LDA gives Cu2ZrBi2 (P-3m1) (remark: without LO-TO splitting) a highest optical phonon frequency at Γ of 211 cm-1. Experiment gives ZrOs (Pm-3m) a volume of 17.37 Å³/atom (diffraction). PET-OMAD-S (machine-learned potential) gives ZrOs (R3̄m) an atomic volume of 17 Å3/atom. GGA-PBEsol predicts that hexagonal Gd₂O₃ (+3.38% [11̄00]/[0001] shear strain) has a lowest Γ-point phonon frequency excluding acoustic modes (imaginary reported as negative) of 102.8 cm-1. r²SCAN predicts that ordered PbSe₀.₈Te₀.₂ (C2/m) (under uniaxial strain of +0.75% in the [001] direction) has an atomic volume of 31 Å3/atom. rVV10 gives HfZrSnSe₆ (P312) (remark: without LO-TO splitting) a highest optical phonon frequency at Γ of 218 cm-1. HSE06+BSE predicts that B₂NP (I4̄2d) (under biaxial strain of -3.6% in the (001) plane, other dimensions fixed) has a refractive index n at 589 nm with electron-hole interaction of 2.755. optB86b-vdW gives BaWAs₃ (C2/m) a computed band gap Eg of 0.0 eV. rSCAN predicts that Ba2SH2 (P-3m1) has a me* of 0.69 m_0.